DFT results

Task: estimate the EAM (force field) result for cubic Ni3Au in Pm-3m.
Answer: Hill shear modulus 49.66 GPa, E_Hill 133.8 GPa, elastic modulus C11 182.9 GPa, elastic modulus C12 127.2 GPa, elastic modulus C44 73.11 GPa and Poisson's ratio ν_H in the Hill approximation 0.347

Task: estimate the r²SCAN+rVV10 result for rhombohedral ordered Sn0.5Ge0.2Si0.3 in R3m (+3% uniaxial deformation along [0001]).
Answer: electronic density of states near the Fermi level (within about 0.2 eV) 0.096 states/eV per atom

Task: estimate the PBE+D3(BJ) result for MgSnO2 in P4mm (remark: doubtful).
Answer: direction-averaged hole mass m_h (harmonic mean) 1.643 m_e

Q: What does PET-MAD-S 1.6 (machine-learned potential) give for tetragonal PdCu2O4 in I41/a?
A: The elastic modulus C44 is 33.54 GPa, the Poisson's ratio ν_H in the Hill approximation is 0.334, the polycrystalline longitudinal sound velocity is 5.545 km/s, the isotropic aggregate V_S is 2.771 km/s and the θ_D from the mean sound velocity is 425.3 K.

Task: estimate the PBE result for orthorhombic RhCuAl4 in Cmmm (under 10 GPa pressure).
Answer: atomic volume 15.5 Å3/atom

Q: What does PET-OMat-S (machine-learned potential) give for IrNiSi in P63/mmc?
A: The atomic volume is 12.3 Å3/atom.

Q: What does PBEsol give for monoclinic Y2HfZrO7 in Cm?
A: The atomic volume is 16.0 Å3/atom.

Q: What does PET-OMAD-S (machine-learned potential) give for corundum-type In2O3 (+2% biaxial strain parallel to (0001), zero out-of-plane strain) (remark: without LO-TO splitting)?
A: The highest optical phonon frequency at Γ is 545 cm-1.
In the lab, In2O3 (R-3c) shows a highest zone-centre phonon of 590 cm⁻¹ (the highest Raman-active mode, of Eg symmetry, at room temperature, by Raman scattering, on a powder).

Task: estimate the LDA result for tetragonal Ge2Si in I4/mmm.
Answer: formation enthalpy 0.37 eV atom⁻¹

Task: estimate the MACE-MPA-0 (machine-learned potential) result for orthorhombic RhCu in Pmma.
Answer: lowest zone-centre optic mode frequency (negative when imaginary) 98.04 cm-1

Q: What does PET-MAD-S 1.6 (machine-learned potential) give for orthorhombic ZrTi2VC4 in Pmmm (-3.6% equibiaxial strain in (001))?
A: The strain energy per atom is 49.30 meV atom⁻¹ and the mean in-plane normal stress in the tension-positive convention is -21.86 GPa.

Q: What does MACE-MPA-0 (machine-learned potential) give for rhombohedral ordered Ge0.25Si0.75 in R3m (-1.2% equibiaxial strain in (0001))?
A: The lowest zone-centre optic mode frequency (negative when imaginary) is 102.5 cm-1.

Q: What does PBEsol give for cubic CrTe2 in Pa-3 (magnetic moments reversed on every other (001) plane)?
A: The mass density is 7.499 g cm⁻³ and the mean NN distance is 2.666 angstrom.

Task: estimate the PBE+U result for orthorhombic Ba2Mn2CuO5 in Cmmm.
Answer: magnetization M 0.00 μB/atom

Task: estimate the PBEsol result for langasite-type Ba3Ga3Si2NbO14.
Answer: formation enthalpy -2.69 eV atom⁻¹

Q: What does PBEsol give for orthorhombic ordered Hf0.5Zr0.5O2 in Cmmm (under 12 GPa pressure)?
A: The distance from O to its farthest first-shell neighbor is 2.067 angstrom and the volumetric change is -4.858 %.

Task: estimate the PBE result for monoclinic Pt3Zn3Sn2 in Pm (+0.8% uniaxial deformation along [010]).
Answer: atomic volume 19.0 Å3/atom

Q: What does LDA give for trigonal Ba2LaFe3O9 in P-3m1?
A: The atomic volume is 11.2 Å3/atom.

Q: What does PBE give for rhombohedral MgInAlO4 in R3m (+1% uniaxial deformation along [1-100])?
A: The CBM effective mass is 0.30 m_e.

Q: What does r²SCAN+D3(BJ) give for trigonal CuCl2 in P-3m1 (remark: doubtful: it includes the strain energy of another functional's geometry)?
A: The formation enthalpy is -0.66 eV atom⁻¹.
As measured, CuCl2 (C2/m) has a formation enthalpy of -52.3 kcal/mol, or -0.756 eV/atom (298 K).

Q: What does PBE give for Ti3Ru2Al3 in Pmm2?
A: The a is 3.176 angstrom, the lattice parameter b is 4.344 angstrom, the unit cell dimension c is 8.730 angstrom, the mass density is 5.882 g cm⁻³, the mean NN distance is 2.624 angstrom and the shortest Al nearest-neighbour distance is 2.549 angstrom.

Task: estimate the GW (G₀W₀@PBE) result for tetragonal PbCl2 in P42/mnm.
Answer: calculated E_g 4.62 eV
In the lab, PbCl2 (orthorhombic, Pnma) shows a band gap of 4.86 eV (5 K, from n=1 and n=2 excitons, assumed hydrogenic, exciton series).

Q: What does MACE-MPA-0 (machine-learned potential) give for hexagonal InB2N3 in P-6m2 (remark: doubtful: it includes the strain energy of another functional's geometry)?
A: The formation enthalpy is -0.09 eV atom⁻¹.

Task: estimate the GLLB-SC result for InP (uniaxially strained by +1.5% along [110], zero transverse strain).
Answer: direction-averaged hole mass m_h (harmonic mean) 0.165 m_e
In experiments on unstrained InP (F-43m), the hole mass is 0.4 m_e (averaged).

Task: estimate the MACE-MPA-0 (machine-learned potential) result for monoclinic Sn4PbGe3 in Pm.
Answer: formation enthalpy 0.10 eV atom⁻¹

Task: estimate the PET-OMat-S (machine-learned potential) result for orthorhombic ordered InP0.5As0.25Sb0.25 in Amm2.
Answer: θ_D from the mean sound velocity 241.5 K

Task: estimate the PBE0@PBE result for thortveitite-type Mg2As2O7 (-2% equibiaxial strain in (001)).
Answer: calculated E_g^dir 5.780 eV

Task: estimate the PBEsol result for monoclinic In5Al2N7 in C2 (+1.6% biaxial strain parallel to (001), zero out-of-plane strain).
Answer: CBM effective mass 0.06 m_e

Q: What does PBE give for trigonal PtSi5C5Sn in P3m1?
A: The electronic density of states near the Fermi level (within about 0.4 eV) is 0.118 states/eV per atom.

Task: estimate the rSCAN result for orthorhombic ScCuSTe in Pmm2.
Answer: atomic volume 21.7 Å3/atom

Q: What does PBEsol give for NaLiY2S4 in P-1 (P-1 order) (remark: doubtful: it relaxed to a cell whose proportions differ from the given one's by over 8%)?
A: The formation enthalpy is -1.87 eV atom⁻¹.

Task: estimate the PBEsol result for fcc Ti.
Answer: mass density 4.780 g cm⁻³, mean NN distance 2.865 angstrom, a 4.052 angstrom and mean bond length between the Ti site and its 12 nearest neighbours 2.865 angstrom
As measured, Ti (P63/mmc) has a density of 4.5 g/cm³ (298 K). As measured, Ti (fcc, Fm-3m) has a = 4.02 Å (film, nanostructure, nanocrystalline, initial growth stage, ion-beam sputtered).